Formula	Space group	Case	Theory	Remark	Result	lab value
ZrWS2Te2	P3m1	at 4 GPa	HSE06	-	calculated band gap 0.0 eV	-
cubic Cd7Sn	Fm-3m, No. 225	-	r2SCAN	-	lowest optical phonon at the zone centre (negative if imaginary) 38.01 cm⁻¹	-
Ta2TiNb3	R-3m	-	HSE06	-	bulk modulus 184 GPa	-
hexagonal NbAuAl	P63/mmc, No. 194	-	WC	-	volume 16 Å³ per atom	-
rhombohedral BaPbTe2	R3m, No. 160	-	LDA	doubtful: it includes the strain energy of another functional's geometry	formation energy -1.0 eV per atom	-
hexagonal SrPdO3	P6322, No. 182	-	PBEsol	-	formation energy -1.6 eV per atom	-
monoclinic Ca2CdBr6	C2/m, No. 12	-	rVV10	-	bulk modulus 19 GPa	-
rhombohedral Nb2Cr3Mo	R-3m, No. 166	-	HSE06	-	calculated band gap 0.0 eV	-
tetragonal Y2HfInN	P4/mmm, No. 123	-	r2SCAN	-	volume 21 Å³ per atom	-
rhombohedral Sn2O3 (tin sesquioxide)	R-3, No. 148	-	LDA	doubtful: it relaxed to a cell whose proportions differ from the given one's by over 8%	volume 16 Å³ per atom	-
AsSeCl	P63mc	-	r2SCAN+D3(BJ)	-	lowest optical phonon at the zone centre (negative if imaginary) 25.07 cm⁻¹	-
SrZnO2	R-3m	+1.2% biaxial strain in the (0001) plane	r2SCAN	-	energy relative to the unstrained cell 1.048 meV/atom; mean in-plane stress, positive in tension 1.054 GPa	-
CdHgZn4S6	P3m1	-	PET-OMat-S+D3(BJ) (machine-learned potential)	-	volume 21 Å³ per atom	-
tetragonal Hf2VRu	P4/mmm, No. 123	-	HSE06	not the ground state	density of states within about 0.2 eV of the Fermi level 0.316 states/eV per atom; spin polarisation near the Fermi level -67.09 %; largest spin moment on one atom 2.401 μB	-
monoclinic WMoSiGe3	Cm, No. 8	-	PET-OMAD-S (machine-learned potential)	-	shear modulus (Hill average) 138.9 GPa; Young's modulus (Hill average) 333.3 GPa; Poisson's ratio (Hill average) 0.200; longitudinal speed of sound in a polycrystal 6.068 km/s; transverse speed of sound in a polycrystal 3.716 km/s; elastic Debye temperature 501.3 K	-
monoclinic LaInSeS	Pm, No. 6	-	PBEsol	-	bulk modulus 62 GPa	-
orthorhombic Na3VS2Se2	Cmm2, No. 35	-	r2SCAN+D3(BJ)	-	volume 40 Å³ per atom	-
tetragonal Rb2CdF4	I4/mmm, No. 139	-	PET-MAD-S 1.6 (machine-learned potential)	-	volume 19 Å³ per atom	-
stannite-type Cu2HgSnSe4	-	uniaxial [110] strain of +1.5%	HISS	-	calculated smallest direct gap 0.765 eV; energy relative to the unstrained cell 1.337 meV/atom; uniaxial stress, positive in tension 1.124 GPa	unstrained Cu2HgSnSe4 (stannite, I-42m): band gap = 0.17 eV (300 K, direct)
hexagonal Al5C3N	P63mc, No. 186	biaxially strained by +1.5% in the (10-10) plane	HSE06	-	calculated band gap 1.5 eV	unstrained Al5C3N (alloy, P63/mmc): band gap = 2.2 eV
tetragonal Sr2Fe2OSe2F2	I4/mmm, No. 139	pressure: 8 GPa	PBEsol	doubtful: two programs disagree under PBEsol	density of states within about 0.2 eV of the Fermi level 0.496 states/eV per atom; spin polarisation near the Fermi level -9.56 %	-
Hf3Ag	P4/mmm	-	PET-OMat-S (machine-learned potential)	-	formation energy -0.1 eV per atom	-
trigonal MgRh2ZnGa2	P-3m1, No. 164	-	r2SCAN	-	formation energy -0.5 eV per atom	-
orthorhombic TiPdCu2	Pmmn, No. 59	-	PBEsol	-	density of states within about 0.2 eV of the Fermi level 0.623 states/eV per atom; shear modulus (Hill average) 57.12 GPa; Young's modulus (Hill average) 154.4 GPa; Poisson's ratio (Hill average) 0.351; longitudinal speed of sound in a polycrystal 5.301 km/s; transverse speed of sound in a polycrystal 2.538 km/s	-
CuSc2O	R3m	-1.5% biaxial strain in the (0001) plane	HSE06	-	calculated band gap 0.0 eV	-
HfSe2	R-3m	on the lattice of TiSe2	r2SCAN+rVV10	-	mean distance to the nearest neighbour 2.620 Å; mean distance from the Hf site to its 6 nearest neighbours 2.620 Å	-
tetragonal MgHgGe2As4	I-4, No. 82	-	PET-OMat-S (machine-learned potential)	-	volume 26 Å³ per atom	-
diyttrium carbide electride	R-3m, No. 166	-	PET-OMat-S (machine-learned potential)	without LO-TO splitting	highest zone-center phonon 375 cm⁻¹	-
hexagonal TiNiGe	P-62m, No. 189	-	r2SCAN+rVV10	-	formation energy -0.7 eV per atom	-
triclinic Cd2Mg3ZnSe6	P1, No. 1	-	PBEsol	-	static dielectric constant 9	-
cubic Sr4TeS3	Pm-3m, No. 221	-	PBEsol	-	volume 29 Å³ per atom	-
monoclinic HfZrSn2S8	C2/m, No. 12	-	DD-r2SCANH	-	calculated band gap 1.4 eV	-